Simulation summary

[r²SCAN+rVV10] PdSbTe (P213): density = 8.31 g cm⁻³, formation energy with respect to competing phases = -33 meV atom⁻¹, E_coh per atom = 3.63 eV atom⁻¹, electronic DOS g(EF) = 0.43 per eV per atom
[r²SCAN] AgBiTi2O6 (R3): r2SCAN electronic dielectric constant = 6.52
[r²SCAN+rVV10] Cs₂BeGeTe₄ (No. 15): density = 4.80 g cm⁻³, formation energy with respect to competing phases = 7 meV atom⁻¹, E_coh per atom = 3.15 eV atom⁻¹
[HSE] Rb₂BaSnTe₄ (No. 19): theoretical minimum vertical gap between the valence and conduction bands = 1.98 eV
[r²SCAN] K₂Rh₂Zn₄As₅ (No. 139): theoretical Eg = 0.00 eV
[r²SCAN] 2H-NbSe₂ (remark: the magnetic order is undecided): largest site-resolved magnetic moment = 0.56 Bohr magnetons, saturation magnetic polarisation Js = 0.15 T, Fermi-level spin polarization magnitude = 64 %, min(E_non-FM) − EFM = 1 meV per magnetic atom
[r²SCAN] Sc₄ZrC₂N₃ (No. 166), spin-orbit: if heavy: logarithmic average phonon frequency ω_log = 45.1 meV, r2SCAN λ⟨ω²⟩ with spin-orbit correction where applied = 661 meV²
[an index that was given by hand] InSn3As (Imm2), gap: HSE06, wavelength: 365, period: 100, width: 30, height: 150 (remark: with an index that was given by hand): polarization extinction ratio (PER) of the wire grid at 365 nm = 64.7 dB, pass-axis transmittance of the wire grid at 365 nm = 58 %, real part of the film's complex refractive index at 365 nm = 3.98, film extinction coefficient at 365 nm = 2.51
[r²SCAN+rVV10] Cu₃ZnTe₄ (No. 121): shear modulus = 9 GPa, Young's modulus of elasticity = 27 GPa
[r²SCAN] NaAlTe2 (P-1): theoretical Eg = 2.36 eV
[r²SCAN] LiBa₂GaP₂Se (No. 119): density = 4.84 g cm⁻³, formation energy with respect to competing phases = 53 meV atom⁻¹, E_coh per atom = 3.86 eV atom⁻¹
[r²SCAN+U] Na₆NiO₄ (No. 9): cell volume per atom = 13.0 A^3/atom
[r²SCAN] wurtzite BSb: density = 6.10 g cm⁻³, formation energy with respect to competing phases = 311 meV atom⁻¹, E_coh per atom = 4.04 eV atom⁻¹
[r²SCANh, of the electrons alone, at long wavelengths] In₂AlN₃ (No. 36): birefringence magnitude = 0.022, refractive index n = 2.385
[Boltzmann equation in r²SCAN+U, with Mo's mass set to 183.8] WMo(BO₃)₂ (No. 148), temperature: 300, grain: 20, mass of: Mo, mass: 183.8: mean relative phonon linewidth at room temperature (BTE, r2SCAN+U, one element's mass changed) = 0.56 %, relative coherence contribution to the lattice thermal conductivity at room temperature (BTE, r2SCAN+U, mass of one element modified) = 0.68 %, relative contribution of four-phonon processes to the scattering of heat-carrying modes at room temperature, from the r²SCAN+U Boltzmann transport equation with the atomic mass of one element modified = 2.9 %, Λ50 at room temperature (phonon BTE, r2SCAN+U, mass of one element changed) = 101.9 nm
[r²SCAN] PdBr₂ (No. 58): cell volume per atom = 28.8 A^3/atom [lab value: PdBr2 (C2/c): volume 27.39 Å³/atom (diffraction)]
[r²SCAN] BaMg₄SnSb₂ (No. 166), (10-14) slab: ionization potential = 3.55 eV
[r²SCAN] Co₆AlGe (No. 123), (113) slab: γ_surf = 2.16 J m-2
[r²SCAN] CoAlB₄ (No. 65): density = 4.41 g cm⁻³, formation energy with respect to competing phases = 214 meV atom⁻¹, E_coh per atom = 5.46 eV atom⁻¹, electronic DOS g(EF) = 0.28 per eV per atom
[r²SCAN+rVV10, from the Fermi surface] Tb5S7 (C2/m): mean plasma frequency = 2.21 eV
[r²SCAN] Ba₂IrO₃ (No. 71): cell volume per atom = 17.4 A^3/atom
[r²SCAN] LiWN₂ (No. 194), (10-13) slab: γ_surf = 1.12 J m-2
[r²SCAN] Na3IrB (P4/nmm): E_form = -0.15 eV atom⁻¹
[Boltzmann equation in r²SCAN+U] La₃Co₂NbO₉ (No. 14), temperature: 300: r2SCAN+U average phonon linewidth-to-frequency ratio at room temperature = 3.2 %, κC/(κP + κC) at room temperature (r2SCAN+U phonon BTE) = 26.00 %